Calculated properties

Measurements on unstrained Ba2LaNbO6 (C2/m) find a volume of 16.10 Å³/atom (diffraction).
Task: estimate the PBEsol result for monoclinic Ba$_{2}$LaNbO$_{6}$ (space group C2/m, #12) ((001) plane strained biaxially by -1%).
Answer: volume 16 Å³/atom

Task: estimate the PBE result for CsCl-type MgAg (uniaxially strained by +1.5% along [110]) (remark: without LO-TO splitting).
Answer: highest zone-center phonon 198 cm-1

Task: estimate the MACE-MPA-0 (machine-learned potential) result for orthorhombic RhCo$_{11}$ (space group Pmm2, #25).
Answer: volume 11 Å³/atom

Q: What does PBE give for trigonal disilicon carbide (Si$_{2}$C) (space group P-3m1, #164)?
A: The density of states within about 0.2 eV of the Fermi level is 0.172 states/eV per atom.

Task: estimate the r2SCAN result for rhombohedral Li$_{2}$TaNbS$_{6}$ (space group R3, #146) ((0001) plane strained biaxially by +2%).
Answer: computed smallest direct gap 1.177 eV

Q: What does PBE give for KSbSe2 (space group P2/c) (-1.5% biaxial strain in the (100) plane)?
A: The longest distance from Sb to its first shell of neighbours is 2.932 Å and the strain normal to the (100) plane is 1.117 %.

In the lab, HfO2 (P21/c) shows a volume of 11.53 Å³/atom (diffraction).
Q: What does MACE-MPA-0+D3(BJ) (machine-learned potential) give for OII-hafnia?
A: The volume is 10 Å³/atom.

Task: estimate the PBE result for Zr3CrN4 (space group Pm-3m) (on the lattice of HfZr3N4).
Answer: density of states within about 0.2 eV of the Fermi level 0.316 states/eV per atom, spin polarisation near the Fermi level 12.40 % and largest spin moment on one atom 3.510 μB

Q: What does PBEsol give for SnGe (space group Pmma) (+0.8% uniaxial strain along [100])?
A: The lattice constant a is 4.336 Å, the lattice constant b is 4.321 Å, the lattice constant c is 6.131 Å, the density is 5.532 g/cm³, the mean distance to the nearest neighbour is 2.595 Å and the shortest distance from Sn to its first shell of neighbours is 2.648 Å.

Q: What does r2SCAN give for trigonal In$_{2}$GaAl$_{3}$As$_{6}$ (space group P3m1, #156)?
A: The elastic constant C33 is 147.2 GPa, the elastic constant C44 is 30.68 GPa, the Poisson's ratio (Hill average) is 0.266, the Vickers hardness (empirical estimate) is 5.693 GPa, the longitudinal speed of sound in a polycrystal is 5.036 km/s and the transverse speed of sound in a polycrystal is 2.845 km/s.

Task: estimate the PBEsol+D3 result for trigonal Cd$_{5}$ZnO$_{6}$ (space group P-3m1, #164) ((0001) plane strained biaxially by +1.5%).
Answer: volume 12 Å³/atom

Experimentally, AlCu (body-centered orthorhombic) has a density of 5.13 g/cm³.
Task: estimate the PBE result for rhombohedral AlCu (space group R-3m, #166).
Answer: density 5.441 g/cm³, mean distance to the nearest neighbour 2.614 Å, lattice constant a 2.781 Å, lattice constant c 12.38 Å and mean distance from the Al site to its 12 nearest neighbours 2.697 Å

Q: What does PBE+D3(BJ) give for Ti3Se2Te4 (space group P3m1) (+3% uniaxial strain along [11-20])?
A: The volume is 24 Å³/atom.

Task: estimate the r2SCAN result for Zr3TiZn8 (space group R3m) (+2.25% uniaxial strain along [0001], other dimensions held).
Answer: density of states within about 0.4 eV of the Fermi level 0.976 states/eV per atom, energy relative to the unstrained cell 4.378 meV/atom and uniaxial stress, positive in tension 4.098 GPa

Task: estimate the r2SCAN result for cubic lead nickel tungstate (Pb$_{2}$NiWO$_{6}$) (space group Fm-3m, #225) (uniaxially strained by -1% along [001]).
Answer: magnetic moment 0.2 μB/atom

Task: estimate the GFN1-xTB (tight binding) result for a two-dimensional crystal of NbWS$_{3}$Se.
Answer: density of states within about 0.2 eV of the Fermi level 0.750 states/eV per atom

Q: What does PBEsol+D3 give for tetragonal MgSnO$_{2}$ (space group P4mm, #99)?
A: The formation energy is -1.8 eV/atom.

Task: estimate the HSEsol result for a sheet of MoSSe (remark: doubtful).
Answer: electron affinity 3.5 eV

Task: estimate the HSE06@PBE result for W3MoSe8 (space group P-6m2) (+0.5% biaxial strain in the (0001) plane).
Answer: computed smallest direct gap 1.877 eV

Q: What does PBEsol give for orthorhombic Cs$_{2}$Au$_{2}$Br$_{5}$I (space group Fmm2, #42)?
A: The electron effective mass is 0.22 m_e.

Task: estimate the PBE result for orthorhombic In$_{4}$Te$_{3}$S (space group Cmmm, #65).
Answer: volume 32 Å³/atom

Task: estimate the PBE result for trigonal HfW$_{2}$MoN$_{4}$ (space group P-3m1, #164).
Answer: density of states within about 0.2 eV of the Fermi level 0.358 states/eV per atom

Q: What does PBE+D3(BJ) give for CuBiSbCl (space group P3m1) (at 1 GPa)?
A: The volume is 28 Å³/atom.

In experiments on Sr2IrO4 (I41/acd) at ambient pressure, the volume is 13.89 Å³/atom (diffraction).
Q: What does PBE give for tetragonal distrontium iridium tetroxide (Sr$_{2}$IrO$_{4}$) (space group I4/mmm, #139) (at 3 gigapascals)?
A: The volume is 14 Å³/atom.